{"formula": "NiAgC4N4", "sg": "Cmcm", "xc": "PBEsol+SOC", "largest single-site spin moment (m_max) [μ_B]": 0.000}
{"formula": "CoGa2Se4", "sg": "I-42m", "case": "-1.5% biaxial strain in the (001) plane", "xc": "LDA", "largest single-site spin moment (m_max) [μ_B]": 2.021}
{"formula": "TiAlO3", "sg": "R-3", "case": "+0.5% biaxial strain in the (0001) plane", "xc": "HSE06", "remark": "doubtful: the cells may be in different spin or electronic states, so their differences needn't come from the stated change", "largest single-site spin moment (m_max) [μ_B]": 0.860}
{"formula": "Ba2ErPO6", "sg": "Fm-3m", "case": "+1.6% uniaxial strain along [110]", "xc": "PBEsol", "largest single-site spin moment (m_max) [μ_B]": 2.835, "ΔE vs. the undeformed cell [meV/atom]": -21.04, "uniaxial stress σ (positive in tension) [GPa]": 3.645}
{"formula": "ZrVBr6", "sg": "P-31m", "xc": "PBEsol+SOC", "largest single-site spin moment (m_max) [μ_B]": 2.363, "maximum absolute local orbital moment [μ_B]": 0.006}
{"formula": "BaMn2Bi2", "sg": "I4/mmm", "case": "at 0.5 GPa", "xc": "optB86b-vdW", "largest single-site spin moment (m_max) [μ_B]": 3.674, "measured": "BaMn2Bi2 (I4/mmm): ordered moment = 3.83 μB (for Mn, at 4 K, by neutron diffraction, on a single crystal)"}
{"formula": "CuF3", "sg": "C2/m", "case": "-0.8% biaxial strain in the (001) plane", "xc": "rVV10", "largest single-site spin moment (m_max) [μ_B]": 1.099, "ΔE vs. the undeformed cell [meV/atom]": 0.643, "mean in-plane stress σ_∥ (positive = tensile) [GPa]": -1.035}
{"formula": "Sc3VO4Br4", "sg": "Fmm2", "xc": "r2SCAN+D3(BJ)", "largest single-site spin moment (m_max) [μ_B]": 1.643}
{"formula": "CaMgVI6", "sg": "P312", "case": "+2% biaxial strain in the (0001) plane", "xc": "HSE06+D3", "largest single-site spin moment (m_max) [μ_B]": 2.683, "ΔE vs. the undeformed cell [meV/atom]": 4.687, "mean in-plane stress σ_∥ (positive = tensile) [GPa]": 0.925}
{"formula": "LiNiBr4", "sg": "I-4", "xc": "AM05+SOC", "largest single-site spin moment (m_max) [μ_B]": 1.458, "maximum absolute local orbital moment [μ_B]": 0.143}
{"formula": "BaLaFeO4", "sg": "I4mm", "xc": "HSE06", "largest single-site spin moment (m_max) [μ_B]": 4.095}
{"formula": "K2CoF2Br2", "sg": "C2/m", "case": "+2% biaxial strain in the (001) plane", "xc": "optB88-vdW", "largest single-site spin moment (m_max) [μ_B]": 2.560}
{"formula": "Cs2MoF5", "sg": "P4/mmm", "case": "-1.5% biaxial strain in the (001) plane", "xc": "r2SCAN+D3(BJ)-ATM", "remark": "not the ground state", "largest single-site spin moment (m_max) [μ_B]": 1.936, "ΔE vs. the undeformed cell [meV/atom]": 1.235, "mean in-plane stress σ_∥ (positive = tensile) [GPa]": -0.601}
{"formula": "NiC2N2SeS", "sg": "Cm", "case": "+3% uniaxial strain along [010]", "xc": "r2SCAN+rVV10", "largest single-site spin moment (m_max) [μ_B]": 1.470, "ΔE vs. the undeformed cell [meV/atom]": 1.951, "uniaxial stress σ (positive in tension) [GPa]": 1.236}
{"formula": "Ca2MnSeO6", "sg": "I4/m", "xc": "HSE06", "remark": "not the ground state", "largest single-site spin moment (m_max) [μ_B]": 2.897}
{"formula": "BaNiZnBr6", "sg": "P312", "xc": "PBEsol+SOC", "largest single-site spin moment (m_max) [μ_B]": 1.368, "maximum absolute local orbital moment [μ_B]": 0.111}
{"formula": "Na3Ti2CoO6", "sg": "C2/m", "xc": "r²SCAN", "largest single-site spin moment (m_max) [μ_B]": 2.140, "alloy formation enthalpy from the R-3m parent compounds NaCoO2 and NaTiO2 [meV/atom]": -156.4}
{"formula": "Ca2MnO3", "sg": "P-3m1", "xc": "PBEsol0", "largest single-site spin moment (m_max) [μ_B]": 4.465}
{"formula": "VPt2S5Se", "sg": "P3m1", "xc": "HISS", "largest single-site spin moment (m_max) [μ_B]": 1.808}
{"formula": "CsOsF6", "sg": "R-3", "case": "-3% uniaxial strain along [1-100]", "xc": "vdW-DF-cx", "largest single-site spin moment (m_max) [μ_B]": 2.166}
{"formula": "MnTe", "sg": "Cmc21", "case": "+2.4% uniaxial strain along [100]", "xc": "optB88-vdW+U", "largest single-site spin moment (m_max) [μ_B]": 4.537, "ΔE vs. the undeformed cell [meV/atom]": 1.699, "uniaxial stress σ (positive in tension) [GPa]": 0.696, "measured": "unstrained MnTe (NiAs type, P63/mmc): ordered moment = 5 μB (for Mn)"}
{"formula": "GeCu2O4", "sg": "C2/c", "case": "+2.4% uniaxial strain along [100]", "xc": "PBEsol", "largest single-site spin moment (m_max) [μ_B]": 0.563, "ΔE vs. the undeformed cell [meV/atom]": 4.164, "uniaxial stress σ (positive in tension) [GPa]": 5.141, "measured": "unstrained GeCu2O4 (I41/amd): ordered moment = 0.89 μB (for Cu, 2 K, neutron powder diffraction)"}
{"formula": "CaMn2P2", "sg": "P-3m1", "xc": "HSE06", "largest single-site spin moment (m_max) [μ_B]": 4.517, "measured": "ordered moment = 4.2 μB (for Mn, give or take 0.5, at a low temperature, by neutron diffraction, on a single crystal)"}
{"formula": "NbCoPb", "sg": "F-43m", "case": "on the lattice of NbIrPb", "xc": "PBEsol", "largest single-site spin moment (m_max) [μ_B]": 0.000}